Calculated properties

Task: estimate the PBEsol result for Sn₃Sb₂Te₆ in C2/m, no. 12.
Answer: average volume per atom 31.6 Å³/atom

As measured, SiO2 (P6222) at ambient pressure has a volume of 13.23 Å³/atom (diffraction).
Q: What does non-SCC DFTB (tight binding) give for high quartz (SiO₂) (at 6 GPa)?
A: The average volume per atom is 12.5 Å³/atom.

Task: estimate the SevenNet-l3i5 (machine-learned potential) result for PdLi₂Se₂ in Immm, no. 71.
Answer: average volume per atom 21.3 Å³/atom

Q: What does PBE+D3(BJ) give for SnVS₄ in P-3m1, no. 164?
A: The average volume per atom is 19.6 Å³/atom.